DFT results

Compound & Space group & Theory & Remark & Mean atomic volume [Å3/atom] & observed \\
\hline
AsS2 & P-3m1, no. 164 & r2SCAN+rVV10 & - & 20 & - \\
U2BiN2 & I4/mmm, no. 139 & r2SCAN meta-GGA & - & 19 & volume 19.37 Å³/atom (diffraction) \\
CaS2O6 & R3, no. 146 & r2SCAN+D3(BJ) & - & 17 & - \\
Hf3Ag & Pm-3n, no. 223 & r2SCAN meta-GGA & - & 21 & - \\
Al2Mo3W2 & R-3m & EAM (force field) & - & 16 & - \\
La4Al3InO4 & I4mm, no. 107 & DFT (PBEsol) & - & 22 & - \\
Na2SrCoO4 & I-4, no. 82 & DFT (PBEsol) & - & 13 & - \\
aluminum niobate & I41md, no. 109 & DFT (PBEsol) & - & 10 & - \\
ZrCoSi3 & Cmmm & r2SCAN meta-GGA & - & 15 & - \\
ordered NiZr0.25Ti0.75 & I4/mmm, no. 139 & EAM (force field) & doubtful & 14 & - \\
LaCuIn & P-62m, no. 189 & r2SCAN meta-GGA & - & 24 & - \\
CaCuAs & P-6m2 & DFT (PBEsol) & - & 20 & - \\
Sc4Au3Sn & C2/m & PET-OMAD-S (machine-learned potential) & - & 20 & - \\
Hg2Zn3S4Te & Cm & r2SCAN meta-GGA & - & 24 & - \\
NbPt6Ni2 & C2/m, no. 12 & DFT (PBEsol) & - & 14 & - \\
Nb2RhAl3 & P63/mmc, no. 194 & SCAN & - & 15 & - \\
Sc2Ni2Se7 & Fd-3m & r2SCAN meta-GGA & - & 21 & - \\
Al2Te2Se & I41md, no. 109 & r2SCAN meta-GGA & - & 35 & - \\
Sc4PBi3 & Cmmm, no. 65 & r2SCAN meta-GGA & - & 25 & - \\
V2CoOs & P4/mmm, no. 123 & DFT-LDA & - & 12 & - \\
ZrCoGa2 & Cmcm & DFT (PBEsol) & - & 15 & - \\
TaVCo & Ima2, no. 46 & MACE-MPA-0 (machine-learned potential) & - & 14 & - \\
Ti5FeN6 & C2/m, no. 12 & MACE-MPA-0 (machine-learned potential) & not the ground state & 9 & - \\
antifluorite lithium sulfide & Fm-3m, no. 225 & DFT (PBEsol) & - & 15 & volume 15.62 Å³/atom (diffraction) \\
9R-barium metasilicate & - & SevenNet-l3i5+D3(BJ) (machine-learned potential) & - & 12 & - \\
BaAuZn2Ga & Fmm2, no. 42 & DFT (PBEsol) & - & 22 & - \\
Pb5SSe3Te & I4mm, no. 107 & DFT (PBEsol) & - & 29 & - \\
ordered KI0.5Br1.5 & C2/m, no. 12 & WC & - & 41 & - \\
Cu4Zn2Ge2S4TeSe3 & P1, no. 1 & HSE06 hybrid DFT & - & 21 & - \\
Ba4Cu4P2SbAs & Imm2, no. 44 & PET-MAD-S 1.6 (machine-learned potential) & - & 25 & - \\
ZrCr3Mo3P4 & P-6m2, no. 187 & r2SCAN meta-GGA & doubtful & 15 & - \\
LaEu2Al6Ge6 & P-31m & DFT (PBEsol) & - & 22 & - \\